Calculated properties

When D022 VPt3 in I4/mmm is calculated with LDA, the density of states N(E) averaged over approximately E_F ± 0.2 eV is 1.005 states/eV per atom, the mean carrier speed at the Fermi energy is 2.857 10⁵ m/s and the highest spin moment of any atom is 0.000 μ_B. When VPt3 (phase not stated) is measured, the ordered moment is 1 μB (for V, 1.7 K, atomically ordered).
When hcp La in P63/mmc is calculated with PBEsol, the density of states N(E) averaged over approximately E_F ± 0.2 eV is 1.825 states/eV per atom, the VRH shear modulus G is 13.05 GPa, the isotropic Young's modulus in the Voigt–Reuss–Hill (VRH) scheme is 33.72 GPa, the elastic modulus C11 is 47.61 GPa, the elastic modulus C12 is 10.60 GPa and the elastic modulus C13 is 19.22 GPa. In the lab, La (dhcp, P63/mmc) shows a shear modulus of 14.9 GPa and a Young's modulus of 36.6 GPa (300 K).
When Mg3Sb2 in P-3m1 (under 3 GPa) is calculated with PBEsol, the elastic modulus C44 is 23.25 GPa, the Hill-averaged Poisson ratio is 0.328, the polycrystalline longitudinal elastic wave velocity v_l is 4.498 km/s, the polycrystalline shear wave velocity is 2.277 km/s and the Debye temperature Θ_D from the average sound velocity is 262.2 K. When Mg3Sb2 (P-3m1) at ambient pressure is measured, the longitudinal speed of sound is 3.794 km/s (polycrystal, resonant ultrasound spectroscopy), the transverse speed of sound is 1.984 km/s (polycrystal, resonant ultrasound spectroscopy) and the Debye temperature is 241 K (single crystal, calorimetric, T^3 term of low-temperature heat capacity).
When Cd2MgS3 in P3m1 is calculated with PW91, the formation energy is -1.03 eV per atom.
We ran MACE-MPA-0+D3(BJ) (machine-learned potential) on ordered Sc0.5In0.5N in R3m (+1.6% biaxial strain parallel to (0001), zero out-of-plane strain) and found that its E_strain is 7.233 meV atom⁻¹ and its average in-plane stress (tensile positive) is 4.626 GPa.
When LiBaAs in P-6m2 (at 1 GPa) is calculated with HSE06@PBE, the calculated smallest valence-to-conduction band gap at the same k-point is 1.224 eV.
We ran PBEsol on hcp Cd and found that its density of states N(E) averaged over approximately E_F ± 0.2 eV is 0.222 states/eV per atom and its mean carrier speed at the Fermi energy is 14.18 10⁵ m/s.
We ran PBEsol on L10 PdAg in P4/mmm and found that its resistivity ρ at 300 K is 2.1 micro-ohm cm.